DFT results

Compound	Space group	System	Theory	Remark	Result	expt.
CsCNS (100) surface	Pnma	film 4.1 angstroms in thickness	DFT (PBEsol)	-	E_vac − E_CBM 1.58 eV	-
InGa5P5As	P3m1	Ti substituting for Ga (site 4 of 5), 20% Ti	DFT (r2SCAN)	-	total magnetic moment per cell 1 μ_B; maximum site-projected spin moment 0.703 μ_B	-
Fe2P	P4/nmm	Mn-on-Fe substitution (Mn_Fe) (13-fold site), 6.25% Mn doping	DFT (PBE)	-	lattice parameter along the a axis 3.460 Å; c-axis length 5.736 Å; mean nearest-neighbor distance dNN of the dopant site 2.224 Å; volume change per atom 0.244 %	-
HfVB4	Immm	-	WC	doubtful: it includes the strain energy of another functional's geometry	formation energy referenced to the P6/mmm phases of HfB2 and VB2 81.22 meV per atom	-
wurtzite MgO	P63mc	(11-20) surface, 6.6 Å film	DFT (r2SCAN)	-	E_vac − E_CBM 2.16 eV	MgO (Fm-3m): electron affinity = 1 eV
fcc Al (001) surface	-	film 10.1 angstroms in thickness	DFT (PBE)	-	average nearest-neighbor distance 2.855 Å; height difference between the highest and lowest nuclei in the film 8.205 Å; smallest interatomic separation 2.853 Å	-
α-Y	-	-	MACE-MPA-0 (machine-learned potential)	-	mean atomic volume 32.4 Å^3/atom	volume = 33.01 Å³/atom (diffraction)
In4Se3S	Pm	sheet, 2 layers	r2SCAN+D3(BJ)	-	directional harmonic mean hole mass ⟨1/mh*⟩⁻¹ 3.336 m_e	-
InAl2P3	P3m1	-	HSE06@PBE	-	calculated smallest direct gap 2.741 eV	-
ScCoSi (010) surface	Pnma	film 5.9 angstroms in thickness	DFT-LDA	-	electron work function 4.40 eV	-
Pd2SnGe (100) surface	Pmn21	film 3.6 angstroms in thickness	PET-MAD-S 1.6 (machine-learned potential)	-	surface energy 0.90 J/m^2	-
MgZnO2 (11-20) surface	P-6m2	film 5.3 angstroms in thickness	HSE06@PBE	-	VBM depth below vacuum 6.30 eV	-
β-TaNO (001) surface	-	film 10.1 angstroms in thickness	PET-OMat-S+D3(BJ) (machine-learned potential)	-	surface energy 2.20 J/m^2	-
CuO	P42/mmc	Cl-on-O substitution (Cl_O), 25% Cl doping, +1% biaxial strain in the (001) plane	DFT (PBEsol)	-	average DOS within approximately ±0.4 eV of the Fermi level 0.615 states/eV per atom	-
merenskyite (PdTe2)	-	(10-10) facet, film 14.0 angstroms in thickness	r2SCAN+rVV10	doubtful: it includes the strain energy of another functional's geometry	surface energy 0.57 J/m^2	-
LiAgF4	P21/c	(001) surface, 12.1 Å film	DFT (r2SCAN)	-	E_vac − E_CBM 7.99 eV	-